Calculations on SnV2 (space group I4/mmm) (at a pressure of 6 GPa) with MACE-MPA-0 (machine-learned potential) yield a volume of 15.4 Å³/atom.
Calculations on AuCaSb (space group P63mc) (-2.4% [1-100] uniaxial strain) with r²SCAN yield a lattice constant a of 4.581 Å, a lattice constant c of 8.107 Å, a density of 7.949 g/cm³, a mean distance to the nearest neighbour of 2.847 Å, a shortest distance from Au to its first shell of neighbours of 2.700 Å and a mean transverse strain of 0.943 %.
Calculations on ordered Ti0.5Zr0.5O2 (space group Pmc21) with MACE-MPA-0+D3(BJ) (machine-learned potential) yield a formation energy of -3.23 eV/atom. As measured, ZrTiO4 (orthorhombic alpha-PbO2 type, disordered, Pbcn) has a formation enthalpy of -2015 kJ/mol (powder, 298 K, oxide-melt solution calorimetry with tabulated oxide enthalpies).
With GGA-PBEsol, we obtain for ordered Si0.5Ge0.5 (space group P-6m2) ((0001)-plane biaxial strain: +0.5%) a volume of 21.4 Å³/atom.
With GGA-PBEsol, we obtain for CdGeP2 chalcopyrite ((001)-plane biaxial strain: -1%) an energy relative to the unstrained cell of 1.386 meV/atom and a mean in-plane stress, positive in tension of -1.017 GPa.
Calculations on AuV5 (space group Cmmm) with PET-MAD-S 1.6 (machine-learned potential) yield a lowest optical phonon at the zone centre (negative if imaginary) of 112.8 cm⁻¹.
With MACE-MPA-0+D3(BJ) (machine-learned potential), we obtain for Ti2Sr2Ba2Te7Se (space group P1) a lowest optical phonon at the zone centre (negative if imaginary) of 24.49 cm⁻¹.
Calculations on SnSe2 (space group R-3m) with rVV10 yield a lowest optical phonon at the zone centre (negative if imaginary) of 91.37 cm⁻¹.
Calculations on In2Ba2O5 (space group P21/c) with r²SCAN yield a formation energy of -2.13 eV/atom.
Calculations on 3R-Lu2CCl2 (at a pressure of 1.5 GPa) with r²SCAN+rVV10 yield a computed band gap of 1.15 eV.
With rMS-RPBEl, we obtain for W2Ag2CuAl3 (space group P4mm) a volume of 15.2 Å³/atom.
Calculations on Pd4Zr3As4 (space group I-42m) with LDA yield a computed smallest direct gap of 0.860 eV.
With r²SCAN, we obtain for MgS (space group P42/mnm) ((110)-plane biaxial strain: -1%) a lattice constant a of 6.810 Å, a lattice constant c of 4.019 Å, a density of 2.009 g/cm³, a mean distance to the nearest neighbour of 2.416 Å, a shortest distance from S to its first shell of neighbours of 2.411 Å and a longest distance from S to its first shell of neighbours of 2.459 Å. Measurements on unstrained MgS (NaCl type, Fm-3m) find a density of 2.66 g/cm³.
Calculations on Sc2SrBaS6 (space group Cm) with GGA-PBEsol (remark: doubtful) yield an electron effective mass of 0.86 m_e.
Calculations on AlCd3ScO6 (space group R3m) (at a pressure of 12 GPa) with HSE yield a lattice constant a of 3.268 Å, a lattice constant c of 44.14 Å, a density of 6.166 g/cm³, a mean distance to the nearest neighbour of 2.009 Å, a shortest distance from Al to its first shell of neighbours of 1.816 Å and a longest distance from Al to its first shell of neighbours of 1.887 Å.
Calculations on Y4Lu (space group I4/m) with r²SCAN yield a resistivity at 300 K of 73.5 μΩ cm.
Calculations on ordered Sn1.5Ge0.5C (space group Imm2) with HSE yield a volume of 19.4 Å³/atom.
With rev-vdW-DF2, we obtain for 3R-GaSe an energy relative to the P63/mmc structure of -0.80 meV/atom.
Calculations on SnSiO4 (space group I41/a) with rigid-ion Morse (force field) yield a volume of 10.1 Å³/atom.
With GGA-PBEsol, we obtain for Cd3ZnS3Te (space group P3m1) (-1.5% biaxial strain in the (0001) plane) a lowest optical phonon at the zone centre (negative if imaginary) of 21.99 cm⁻¹.
With r²SCAN, we obtain for ZnN6 (space group C2) (remark: without LO-TO splitting) a highest zone-center phonon of 2233 cm-1.
Calculations on SnZnCa (space group C2/m) with PET-MAD-S 1.6 (machine-learned potential) yield a shear modulus (Hill average) of 32.38 GPa, a Young's modulus (Hill average) of 79.21 GPa, a Poisson's ratio (Hill average) of 0.223, a longitudinal speed of sound in a polycrystal of 4.174 km/s, a transverse speed of sound in a polycrystal of 2.492 km/s and an elastic Debye temperature of 285.5 K.
Calculations on tau-AlMn with LDA+SOC yield a magnetic moment of 1.14 μB/atom.
With r²SCAN, we obtain for CdRhHf4 (space group P4/mmm) (at the lattice parameters of Hf4RhIn) a resistivity times mean free path, ρλ (along c) of 33.52 10⁻¹⁶ Ω m².
With HSE, we obtain for Pb5HgSe4Te2 (space group P-6m2) a computed smallest direct gap of 1.173 eV.
Calculations on OsB (space group I41md) with r²SCAN yield a resistivity times mean free path, ρλ (in the basal plane) of 9.697 10⁻¹⁶ Ω m² and a resistivity times mean free path, ρλ (along c) of 8.377 10⁻¹⁶ Ω m².
Calculations on Cs2SiGeH6 (space group Pm) with r²SCAN yield a lowest optical phonon at the zone centre (negative if imaginary) of 38.34 cm⁻¹, a mean electronic relative permittivity of 3.198 and a long-wavelength refractive index (mean over directions) of 1.788.
Calculations on VMo (space group Pm-3m) with GGA-PBEsol (remark: without LO-TO splitting) yield a highest zone-center phonon of 299 cm-1.
Calculations on CuSrAsF (space group P4/nmm) (strained +1.12% in shear between [100] and [001]) with r²SCAN yield a mean distance to the nearest neighbour of 2.451 Å, a shortest distance from As to its first shell of neighbours of 2.427 Å and a longest distance from As to its first shell of neighbours of 2.431 Å.
With PET-OMat-S (machine-learned potential), we obtain for Bi6La3SbAs2 (space group C2/m) ((010)-plane biaxial strain: +1%) (remark: doubtful: it relaxed to a cell whose proportions differ from the given one's by over 8%; without LO-TO splitting) a highest zone-center phonon of 144 cm-1.
Calculations on Si6CSn2Ge3 (space group C2) with SevenNet-0 (machine-learned potential) yield a volume of 20.9 Å³/atom.
With r²SCAN, we obtain for FeSeS (space group Pmn21) (strained +0.75% in shear between [010] and [001]) (remark: without LO-TO splitting) a highest zone-center phonon of 407 cm-1.